Calculated properties

| crystal | space group | system | theory | remark | result | observed |
|---|---|---|---|---|---|---|
| HfNbN2 | Cm | under biaxial strain of +2% in the (001) plane | r2SCAN | - | longest N–X distance (X = first-shell neighbor) 2.379 Å; ε_⊥ (normal to the (001) plane) -1.373 % | - |
| Sn2HfTiO6 | I4mm | - | PBEsol | - | theoretical E_g^dir 2.114 eV | - |
| TiMoGe2 | P-6m2 | - | LDA | - | density of states within about 0.2 eV of the Fermi energy 0.554 states/eV per atom; avg. Fermi velocity v_F 3.758 10⁵ m/s | - |
| PdNi6CuIn4 | Pmm2 | - | PBE | - | density ρ 8.225 g/cm3; avg. NN distance r_NN 2.526 Å; cell parameter a 4.333 Å; b lattice parameter 5.182 Å; length of lattice vector c 8.825 Å; average Cu-site bond length (9 nearest neighbors) 2.639 Å | - |
| BiGa2N3 | P3m1 | - | r2SCAN | without LO-TO splitting | maximum zone-center phonon frequency (no LO-TO splitting) 624 1/cm | - |
| TiNb2TaO8 | Pm | - | r2SCAN | - | theoretical bandgap energy 0.0 eV | - |
| Ge3Si7 | Imm2 | under biaxial strain of -1.6% in the (001) plane | PBEsol | doubtful: the gap is so narrow that the bands may be inverted | hole effective mass (harmonic mean over directions) 0.177 mₑ | - |
| Sc3AlN4 | I4/mmm | - | PBEsol | - | theoretical bandgap energy 0.3 eV | - |
| GeSi3O8 | C2 | +4.5% biaxial strain parallel to (001), zero out-of-plane strain | rigid-ion Morse (force field) | - | E(ε) − E(0) 7.639 meV per atom; average in-plane stress (σ_xx + σ_yy)/2 (tensile > 0) 1.710 GPa | - |
| Pt | Fm-3m | - | PBE | - | single-crystal elastic constant C11 340.8 GPa; single-crystal elastic constant C12 195.3 GPa; single-crystal elastic constant C13 227.4 GPa; single-crystal elastic constant C33 291.4 GPa | C11 358 GPa (extrapolated to 0 K), C12 250.7 GPa (fcc, 298 K) |
| SnMoO5 | I4mm | pressure: 1.5 GPa | HSE06@PBE | - | theoretical bandgap energy 3.4 eV | - |
| WNb2VO8 | Pm | under uniaxial strain of +3% in the [100] direction | HSE06 | - | largest single-site spin moment (m_max) 1.469 Bohr magnetons | - |
| GeNBr | - | freestanding sheet, fixed TiNBr cell | PBEsol | - | valence band maximum below the vacuum level 6.7 eV | - |
| CoAl | P3m1 | - | PBE | - | density of states within about 0.2 eV of the Fermi energy 0.891 states/eV per atom; avg. Fermi velocity v_F 2.425 10⁵ m/s; spin polarization ratio near the Fermi energy -43.83 %; largest single-site spin moment (m_max) 1.291 Bohr magnetons | - |
| WMoRu6 | P-6m2 | - | PET-OMat-S (machine-learned potential) | - | Hill shear modulus 110.1 GPa; Young's modulus E in the Hill approximation 289.1 GPa; single-crystal elastic constant C11 392.1 GPa; single-crystal elastic constant C12 192.6 GPa; single-crystal elastic constant C13 168.9 GPa; single-crystal elastic constant C33 475.5 GPa | - |
| BaFCl | F-43m | - | PBE | - | average volume per atom 28 Å³/atom | BaFCl (P4/nmm): volume 23.25 Å³/atom (diffraction) |
| GeSi2N4 | Cc | -1% biaxial strain in the (010) plane | PET-OMAD-S (machine-learned potential) | - | average volume per atom 10 Å³/atom | - |
| Ni3Au2Cd3 | Pmmm | - | PBE | - | bulk elastic modulus 118 GPa | - |
| PtNiSn2 | P-3m1 | - | vdW-DF | - | average volume per atom 20 Å³/atom | - |
| HfTiO4 | Pnc2 | -2.4% biaxial strain in the (001) plane | RPBE | - | E(ε) − E(0) 14.23 meV per atom; average in-plane stress (σ_xx + σ_yy)/2 (tensile > 0) -7.775 GPa | - |
| GeC | - | freestanding sheet, uniaxial Δa/a_0 = -0.8%, with a the shortest lattice vector | HSEsol | - | theoretical E_g^dir 2.867 eV | - |
| NbMo3S6Se2 | P3m1 | - | GFN1-xTB (tight binding) | - | density of states within about 0.4 eV of the Fermi energy 0.258 states/eV per atom | - |
| RuCoPdNi | Pmmm | - | r2SCAN | - | total magnetic moment per atom 1.4 μB/atom | - |
| TiSiC2 | P3m1 | under uniaxial strain of -1% in the [0001] direction | PBE | - | ε(0) 19 | - |